Calculated properties

Li3PaSe4 (P2/c) | r2SCAN + SOC | hole-band spin splitting 0.00 meV | valence-band spin-splitting coefficient α 0.00 eV Å | magnitude of the conduction-band spin splitting 0.00 meV | SOC-induced spin-splitting parameter α (conduction band) 0.00 eV Å
NbN (P-62m) | r2SCAN | hyperbolic bandwidth 0.00 eV | avg. Im ε_inter for λ from 800 to 2500 nm 17
Mn3NiPt4 (I4/mmm) | r2SCAN | electric field gradient (EFG) Vzz at nickel nuclei 7.94 ×10²¹ V/m² | Ni quadrupolar asymmetry parameter ηQ 0.00 | magnitude of the Ni quadrupole coupling constant 31.1 MHz | max. NQR freq. (Ni) 15.5 MHz
Nb6MoSn (Pm-3), 119Sn Mössbauer effect | r2SCAN | δIS (Sn, rel. to CaSnO3 or SnO2) 1.46 mm/s | Sn Mössbauer ΔEQ 0.00 mm/s
Mg8Ir (I4/mmm) | r2SCAN | reflection dip wavelength λ_dip 620 nm | dip reflectivity R_dip 69 %
Ca2MgPt4Ga3 (P-4m2) | r2SCAN | calculated energy gap 0.0 eV
Y4Mg5In (C2/m) | r2SCAN | volume per atom 26 Å³ per atom
Sn2MoF8 (P-1) | r2SCAN+U+rVV10 | elastic stiffness constant C24 -2.1 GPa | elastic stiffness constant C25 4.9 GPa | elastic stiffness constant C26 -4.3 GPa | elastic stiffness constant C34 -12.0 GPa | elastic stiffness constant C35 3.4 GPa | elastic stiffness constant C36 -7.2 GPa
Ba2(ClO2)4·7H2O (C2/c) | r2SCAN+rVV10 | ΔEf -1.1 eV/atom
ordered Zr0.5Ti0.5Nb (P4mm) | r2SCAN | incompressibility 120 GPa
AlV2Te4 (Fd-3m) | r2SCAN+rVV10 | electric field gradient (EFG) Vzz at aluminum nuclei 0.00 ×10²¹ V/m² | electric field gradient (EFG) Vzz at vanadium nuclei -0.34 ×10²¹ V/m² | V quadrupolar asymmetry parameter ηQ 0.00 | magnitude of the V quadrupole coupling constant 0.432 MHz | max. NQR freq. (V) 0.093 MHz | electric field gradient (EFG) Vzz at tellurium nuclei 20.8 ×10²¹ V/m²
Cs3Ca2NpSe6 (C2/m) | r2SCAN+rVV10 shifted to the HSE06 gap | refractive index n for 589 nm light polarised almost normal to the a–b plane 2.48 | RI at 589 nm (along b) 2.95 | refractive index for 589 nm light polarised at an angle of 9° to the a-axis 3.29
SrHf4(PO4)6 (R-3) | r2SCAN + SOC | Eg (r2SCAN+SOC) 5.82 eV
Yb(BH4)2 (P42/m) | r2SCAN | energy above hull (E_hull) 14 meV atom⁻¹ | energy of cohesion 3.38 eV/atom | crystal density 3.54 g cm⁻³ | formation enthalpy with spin-orbit coupling -0.363 eV/atom
La3Al2MoO9 (P-3m1) | r2SCAN+U | energy above hull (E_hull) 73 meV atom⁻¹ | crystal density 6.74 g cm⁻³
GeS (P42/mnm) | r2SCAN | conduction-band density-of-states effective mass 0.49 mₑ | effective density of states at the conduction band edge at room temperature 8.7e+18 cm^-3 | energy distance from the lowest conduction band to the next 0.00 eV | effective mass of a hole (m*h) 0.13 mₑ | density-of-states mass md* for holes 0.29 mₑ | effective density of states in the valence band at room temperature 3.9e+18 cm^-3; vs lab value: GeS (orthorhombic layered, Pnma): hole mass 1.59 m_e (along b, 77 K, ARPES)